DFT results

beta-Y2Si2O7, (110) surface, 10.8 Å thick film | DFT-PBE | calculated energy gap: 4.2 eV
zinc-blende Si0.5Ge0.5, (110) surface, film thickness: 4.0 Å, termination: H | HSE06@PBE | calculated energy gap: 2.9 eV [experimental value: Si0.5Ge0.5 (alloy, amorphous): optical gap 1.45 eV (film, hydrogenated a-Si,Ge:H, about 50 at.% Ge, glow discharge, Tauc plot)]
CdMgSSe (P3m1), (11-20) surface, 6.3 Å film | HSE06@PBE | calculated energy gap: 3.3 eV
ordered Mg0.25Zn0.75O (Pm-3m, No. 221) | DFT-r2SCAN | calculated energy gap: 1.8 eV [experimental value: Mg0.25Zn0.75O (alloy, wurtzite, P63mc): band gap 3.8 eV (film, 300 K, optical absorption)]
AlGa2PAs2 (Imm2, No. 44), (010) surface, 5.9 Å thick film | DFT (LDA) | calculated energy gap: 0.3 eV
HfGe2 (Cmcm), (001) surface, 3.8 Å film | DFT-r2SCAN | calculated energy gap: 0.0 eV [experimental value: bulk HfGe2 (Cmcm): band gap 0 eV (a metal, no gap)]
VNbTa10 (C2/m, No. 12) | rSCAN | calculated energy gap: 0.0 eV
SnGe4C (P3m1, No. 156), (11-20) surface, 5.8 Å thick film | DFT-PBEsol | calculated energy gap: 0.0 eV
CuLiS (P6_3/mmc, No. 194) | B3LYP | calculated energy gap: 2.5 eV [experimental value: CuLiS (phase not stated): optical gap 2.5 eV (assuming forbidden direct transition, sputtered film, optical transmission and reflection)]
Al2O3, film, in (0001) orientation,, approx. thickness 9 Å, Sc instead of the outermost Al | DFT-HSE06 | calculated energy gap: 2.7 eV
Pb4O2SeTe (P2/m, No. 10) | B3LYP (remark: doubtful: the k-points may have missed a band edge, or a crossing of bands) | calculated energy gap: 0.4 eV
Pt12GaGeSn2 (I4/mmm, No. 139) | DFT-PBE | calculated energy gap: 0.0 eV
FeCoBaAs2 (I-4m2, No. 119), (100) surface, 3.9 Å thick film | BLYP (remark: doubtful) | calculated energy gap: 0.0 eV
TiTaAl2 (Pmmm), (110) surface, 9.3 Å film | DFT-PBEsol | calculated energy gap: 0.0 eV
cubic Na3SbSe4 (I-43m, No. 217) | DFT-PBE | calculated energy gap: 1.0 eV
Hf3ZrSe8 (P-3m1), sheet, 2 layers | HSE06@PBE | calculated energy gap: 1.2 eV
tetradymite-type Bi2Se2Te, two-dimensional crystal, 1L | HSE06@PBE | calculated energy gap: 1.7 eV [experimental value: bulk Bi2Se2Te (alloy, R-3m): band gap 0.25 eV (ARPES at 10-80 K)]
SnWO5 (Pmc21) | DFT-PBE | calculated energy gap: 1.6 eV
CdAg3 (P6_3/mmc, No. 194) | DFT-PBEsol | calculated energy gap: 0.0 eV
Mo2WS3Se3, two-dimensional crystal | DFT-PBE | calculated energy gap: 1.6 eV
SnScGeSbSe5 (P3m1, No. 156) | DFT-HSE06 | calculated energy gap: 0.9 eV
CdBrI (P3m1, No. 156), two-dimensional crystal, 1L | HSE06@PBE | calculated energy gap: 3.4 eV
HfZrO4 (Pmmn), (100) surface, 7.1 Å film | DFT-PBEsol | calculated energy gap: 3.5 eV
CdPb2Cl6 (P-31m) | LDA (VWN) | calculated energy gap: 2.1 eV